First-principles data

formula  space group  system  method  remark  result  expt.
ordered Zn0.5Cd0.5Ti2O5  Amm2, #38  -  PBEsol  -  bulk modulus 93 GPa  -
beta-MoSi$_2$  -  -  BEEF-vdW  without LO-TO splitting  highest zone-center phonon 408 cm⁻¹  MoSi2 (I4/mmm): highest zone-centre phonon = 440 cm⁻¹ (Raman scattering)
Nb3Sb  Pm-3n  +1.2% biaxial strain in the (110) plane  r2SCAN  -  theoretical band gap 0.0 eV  unstrained Nb3Sb (Pm-3n): band gap = 0 eV (a metal, no gap)
SnZnSe2  R3m  at 4 GPa  LDA  -  lowest optical phonon at the zone centre (negative if imaginary) 42.00 cm⁻¹  -
SrMgAl4  P6/mmm  -  r2SCAN  -  density of states within about 0.2 eV of the Fermi level 0.476 states/eV per atom; Drude plasma energy (mean over directions) 6.399 eV; Drude plasma energy (in the basal plane) 7.181 eV; Drude plasma energy (along c) 4.438 eV; resistivity times mean free path, ρλ (mean over directions) 11.11 10⁻¹⁶ Ω m²; resistivity times mean free path, ρλ (in the basal plane) 9.165 10⁻¹⁶ Ω m²  -
YInGa$_2$N$_4$  I$\bar{4}$  (001)-plane biaxial strain: -3.6%  DD-RSH-CAM  -  theoretical smallest direct gap 3.043 eV  -
BeZn3S4  P-43m  -  PBEsol  -  hole mass (harmonic mean over directions) 0.455 m_e; shear modulus (Hill average) 40.09 GPa; Young's modulus (Hill average) 103.7 GPa; elastic constant C11 117.9 GPa; elastic constant C12 66.69 GPa  -
Li$_2$SrGeSe$_2$S$_2$  Fmm2  -  r2SCAN  without LO-TO splitting  highest zone-center phonon 392 cm⁻¹  -
ZrPtPdIn  Imm2  -  HSE06  -  volume 18 Å³ per atom  -
W7Cu  C2/m  -  r2SCAN  -  density of states within about 0.2 eV of the Fermi level 0.439 states/eV per atom  -
Ti2NbSn  Ama2  on the lattice of Ti2VSn  WC  -  theoretical band gap 0.0 eV  -
TaVGa  Imma  -1% biaxial strain in the (100) plane  optB88-vdW  -  density of states within about 0.2 eV of the Fermi level 0.730 states/eV per atom  -